Simulation summary

r²SCAN gives rock-salt VN a density ρ of 6.05 g/cm³, a decomposition energy ΔEd (compound minus competing phases) of 132 meV atom⁻¹, an E_coh of 5.95 eV/atom and an electronic density of states at the Fermi level N(EF) of 0.80 per eV per atom. In the lab, it shows a density of 6.102 g/cm³ (B1 rock-salt, calculated from X-ray lattice constant) and a cohesive energy of 6.35 eV per atom.
r²SCAN gives BaIr3Ga2 (space group P6/mmm) a density ρ of 12.86 g/cm³, a decomposition energy ΔEd (compound minus competing phases) of 47 meV atom⁻¹, an E_coh of 5.34 eV/atom and an electronic density of states at the Fermi level N(EF) of 0.50 per eV per atom.
GGA-PBEsol gives ScTiAs (space group P4/nmm) a density ρ of 5.36 g/cm³, a decomposition energy ΔEd (compound minus competing phases) of -72 meV atom⁻¹ and an electronic density of states at the Fermi level N(EF) of 1.02 per eV per atom.
r2SCAN+rVV10 predicts that Na2In2SiS6 (space group Cc) has a V/N of 24.5 A^3/atom. Experiment gives it a volume of 24.43 Å³/atom (293 K, diffraction).